Al8C3Ge3 [Cm] by PET-MAD-S 1.6 (machine-learned potential) -> mean atomic volume 16.1 Å3/atom
indium gallium nitride InGa$_{2}$N$_{3}$ [Cm, no. 8] by SCAN -> mean atomic volume 12.7 Å3/atom
intermetallic Hf$_{4}$ZnSn [C2/m, no. 12] by LDA -> mean atomic volume 19.4 Å3/atom
cadmium(II) chloride [R$\bar{3}$m, no. 166] by r2SCAN+D3(BJ) -> mean atomic volume 24.7 Å3/atom [measured: volume 24.94 Å³/atom (diffraction)]
zinc difluoride [Fm$\bar{3}$m, no. 225] by GGA-PBEsol -> mean atomic volume 10.3 Å3/atom [measured: ZnF2 (P42/mnm): volume 11.56 Å³/atom (diffraction)]
cesium scandium thallium chloride Cs$_{2}$ScTlCl$_{6}$ [Fm$\bar{3}$m, no. 225] by GGA-PBEsol -> mean atomic volume 32.6 Å3/atom
spinel GeFe$_{2}$O$_{4}$ by MACE-MPA-0 (machine-learned potential) -> mean atomic volume 11.3 Å3/atom [measured: volume 10.63 Å³/atom (diffraction)]
Ge3 O8 Sn1 [P2, no. 3] by GGA-PBEsol -> mean atomic volume 9.9 Å3/atom
Ni2Ge [P63/mmc] by PET-OMat-S (machine-learned potential) -> mean atomic volume 11.8 Å3/atom
CsGaS2-mC16 [C2/c] by PBE+D3 -> mean atomic volume 32.1 Å3/atom [measured: volume 30.83 Å³/atom (diffraction)]
intermetallic Sr$_{3}$Ca$_{4}$La [Im$\bar{3}$m, no. 229] by GGA-PBE -> mean atomic volume 43.5 Å3/atom
Mo1 S1 Se1 [Pm, no. 6] by PBE+D3(BJ) -> mean atomic volume 18.5 Å3/atom
CdCu2 [I41/amd] by MACE-MPA-0 (machine-learned potential) -> mean atomic volume 15.0 Å3/atom
zinc blende cadmium(II) sulfide [F$\bar{4}$3m, no. 216] by r²SCAN -> mean atomic volume 25.5 Å3/atom [measured: volume 24.81 Å³/atom (diffraction)]
H1 Si1 [P$\bar{3}$m1, no. 164] by rev-vdW-DF2 -> mean atomic volume 16.2 Å3/atom [measured: volume 17.15 Å³/atom (diffraction)]
YScInGaN4 [P2/m] by LDA -> mean atomic volume 11.7 Å3/atom
S3 Se1 W2 [P2/m, no. 10] by PET-MAD-S 1.6+D3(BJ) (machine-learned potential) -> mean atomic volume 18.7 Å3/atom
PdCoO$_{2}$ delafossite by LDA -> mean atomic volume 9.8 Å3/atom
intermetallic K$_{2}$Pb$_{7}$ [P$\bar{3}$m1, no. 164] by LDA -> mean atomic volume 33.0 Å3/atom
WMo2 [Cmcm] by GGA-PBEsol -> mean atomic volume 15.4 Å3/atom
lanthanum gallium telluride LaGaTe$_{3}$ [P3m1, no. 156] by PET-MAD-S 1.6+D3(BJ) (machine-learned potential) -> mean atomic volume 35.6 Å3/atom
Li3AgBe4P4 [I4mm] by GGA-PBE -> mean atomic volume 13.5 Å3/atom
intermetallic AuIn$_{2}$Sn$_{2}$ [C2/m, no. 12] by PET-OMAD-S (machine-learned potential) -> mean atomic volume 23.9 Å3/atom
GaAlAsSb [Cm] by LDA -> mean atomic volume 25.4 Å3/atom
α-tungstic oxide [P4/nmm, no. 129] by GGA-PBE -> mean atomic volume 14.3 Å3/atom [measured: volume 13.83 Å³/atom (diffraction)]
B3 In1 N4 [P$\bar{4}$3m, no. 215] by PET-MAD-S 1.6 (machine-learned potential) -> mean atomic volume 8.0 Å3/atom
Cs2PtClF5 [I4mm] by r²SCAN -> mean atomic volume 22.1 Å3/atom
full-Heusler VMn$_{2}$Al by r²SCAN (remark: doubtful) -> mean atomic volume 13.9 Å3/atom
cesium tantalum chloride Cs$_{2}$TaCl$_{6}$ [I4/mmm, no. 139] by GGA-PBE -> mean atomic volume 33.3 Å3/atom [measured: Cs2TaCl6 (Fm-3m): volume 30.10 Å³/atom (200 K, diffraction)]
magnesium zinc oxide MgZnO$_{2}$ [Cmmm, no. 65] by MACE-MPA-0 (machine-learned potential) -> mean atomic volume 12.8 Å3/atom
Ge1 O8 Si1 Sn1 Zr1 [P$\bar{1}$, no. 2] by GGA-PBE -> mean atomic volume 10.9 Å3/atom
alpha-caesium bifluoride by PET-MAD-S 1.6+D3(BJ) (machine-learned potential) -> mean atomic volume 17.8 Å3/atom